Computed values

Crystal & Symmetry & Theory & Result & observed \\
\hline
CaB2O4 & Cc & HSE06 & theoretical smallest direct band-gap energy Eg,dir 7.88 eV; theoretical SOC-corrected band gap 7.75 eV & - \\
tetragonal Rb2BaNp2O7 & #139 & HSE06 & theoretical smallest direct band-gap energy Eg,dir 3.00 eV & - \\
NaAgCa2Br6 & R3 & HSE06 & theoretical smallest direct band-gap energy Eg,dir 4.65 eV; theoretical SOC-corrected band gap 4.60 eV & - \\
triclinic C3H10BaNO9P3 & #2 & HSE06 & theoretical smallest direct band-gap energy Eg,dir 7.68 eV; theoretical SOC-corrected band gap 7.67 eV & - \\
monoclinic TiO2 & #12 & r2SCAN & theoretical smallest direct band-gap energy Eg,dir 2.68 eV & TiO2 (anatase, I41/amd): smallest direct gap 3.5 eV \\
triclinic C4H14MoN2S4 & #2 & HSE06 & theoretical smallest direct band-gap energy Eg,dir 2.90 eV; theoretical SOC-corrected band gap 2.86 eV & - \\
monoclinic ClO2F & #9 & HSE06 & theoretical smallest direct band-gap energy Eg,dir 5.28 eV; theoretical SOC-corrected band gap 5.28 eV & - \\
monoclinic Sc4N2S3 & #12 & r2SCAN & theoretical smallest direct band-gap energy Eg,dir 1.75 eV & - \\
tetragonal Na2BaNp2O7 & #139 & HSE06 & theoretical smallest direct band-gap energy Eg,dir 2.97 eV & - \\
monoclinic CaY2F8 & #8 & HSE06 & theoretical smallest direct band-gap energy Eg,dir 9.41 eV; theoretical SOC-corrected band gap 9.36 eV & - \\
monoclinic Ba4As2BrCl & #10 & HSE06 & theoretical smallest direct band-gap energy Eg,dir 1.71 eV; theoretical SOC-corrected band gap 1.68 eV & - \\
trigonal AgAlSe2 & #156 & HSE06 & theoretical smallest direct band-gap energy Eg,dir 1.98 eV; theoretical SOC-corrected band gap 1.83 eV & AgAlSe2 (I-42d): band gap 2.55 eV; AgAlSe2 (chalcopyrite, I-42d): band gap 2.55 eV \\